Simulation summary

| formula | space group | method | remark | volume [Å3/atom] | experiment |
|---|---|---|---|---|---|
| rhombohedral chromium(III) bromide | - | revPBE | it relaxed far from the starting structure | 39.7 | volume = 25.74 Å³/atom (diffraction) |
| barium nickel tantalate | P-3m1 | DFT-LDA | - | 12.9 | volume = 13.53 Å³/atom (diffraction) |
| trinickel phosphide | I-4 | HSE06 hybrid DFT | - | 10.8 | volume = 10.98 Å³/atom (diffraction) |
| gamma-Si3N4 | Fd-3m | PBE+D3 | - | 8.3 | Si3N4 (P63/m): volume = 10.40 Å³/atom (295 K, diffraction) |